Computed values

| Crystal | Space group | Case | Theory | Volume per atom [A^3/atom] | measured |
|---|---|---|---|---|---|
| NaTlO2 | R-3m | (0001) in-plane biaxial strain of -2% | DFT (PBEsol) | 13.2 | - |
| diamond-cubic Ge | Fd-3m | - | GFN1-xTB (tight binding) | 24.4 | volume = 22.63 Å³/atom (298 K, diffraction) |